ZrNi3Si8 (space group C222); PBEsol; electronic density of states near the Fermi level (within about 0.4 eV): 0.481 states/eV per atom
Al2Cu (space group P4/mmm); PBEsol; electronic density of states near the Fermi level (within about 0.2 eV): 0.293 states/eV per atom; mean Fermi speed: 10.20 10⁵ m/s
Hf2Si2PI (space group P4mm), -1% uniaxial strain along [001]; PBEsol (remark: doubtful); electronic density of states near the Fermi level (within about 0.2 eV): 0.194 states/eV per atom
Ga3AlN4 (space group Pm); GFN1-xTB (tight binding); volume: 12.8 A^3/atom
strontium aluminum tantalate (space group P4/mmm), under biaxial strain of +1% in the (001) plane; SevenNet-l3i5 (machine-learned potential); volume: 12.5 A^3/atom
tungsten(IV) sulfide (space group P6_3/mmc), under biaxial strain of +2.4% in the (0001) plane; GFN1-xTB (tight binding); electron effective mass m*: 0.54 m_e
t-hafnium(IV) oxide; AM05; computed band gap: 4.60 eV [expt.: HfO2 (phase not stated): band gap 5.6 eV]
Al2PBi (space group P3m1), under biaxial strain of +1.6% in the (11-20) plane; PBEsol; a-axis lattice constant: 4.198 Å; c lattice constant: 20.90 Å; D_calc: 4.654 g/cm3; mean NN distance: 2.498 Å; smallest first-neighbour distance of phosphorus: 2.384 Å; first-shell P bond distance (max.): 2.523 Å
hexagonal-diamond germanium (space group P6_3/mmc), +2.4% (0001) biaxial strain, out-of-plane dimension fixed; PBEsol; mean NN distance: 2.495 Å; smallest first-neighbour distance of germanium: 2.495 Å; first-shell Ge bond distance (max.): 2.503 Å
TiSi2C2Sn (space group Imm2); PBE; computed band gap: 0.00 eV
Al2AsSb (space group R3m), under biaxial strain of +0.75% in the (0001) plane; PBE+D3 (remark: without LO-TO splitting); top zone-centre optical mode: 353 1/cm
Hg3AsSe4I (space group P6_3mc), pressurized to 1.5 GPa; RPBE; computed band gap: 1.42 eV [expt.: Hg3AsSe4I (P63mc) at ambient pressure: band gap 2.13 eV (optical absorption)]
B2 WMo, -1.5% strain applied along the [111] axis; EAM (force field); volume: 15.8 A^3/atom
AgBiCrMoO8 (space group I-4), under biaxial strain of -1% in the (110) plane; CHGNet 0.3.0 (machine-learned potential); total energy per atom referenced to zero strain: 0.775 meV/atom; direction-averaged in-plane stress σip (positive for tension): -0.855 GPa
Ti2Se3S, nanosheet, biaxially strained in plane by +4.5%; PET-MAD-S 1.6+D3(BJ) (machine-learned potential); total energy per atom referenced to zero strain: 38.26 meV/atom; mean in-plane stress (σxx + σyy)/2 (negative in compression): 3.631 N/m
MgSnS2 (space group P4/nmm), pressurized to 2 GPa; r2SCAN+rVV10; electron effective mass m*: 0.72 m_e